Rb2PbO3 (Pnma): theory against experiment

### Volume
| source | value | notes |
|---|---|---|
| lab | 20.16 Å³/atom | diffraction |
| r2SCAN meta-GGA | 20.37 Å³/atom | calculated |
| MACE-MPA-0+D3(BJ) (machine-learned potential) | 20.44 Å³/atom | calculated |
| HSE06 hybrid DFT | 20.48 Å³/atom | calculated |
| GGA-PBEsol | 20.09 Å³/atom | calculated |

### Density
| source | value | notes |
|---|---|---|
| lab | 5.69 g/cm³ | directly measured, not X-ray density |
| r2SCAN meta-GGA | 5.79 g/cm³ | calculated |
| HSE06 hybrid DFT | 5.758 g/cm³ | calculated |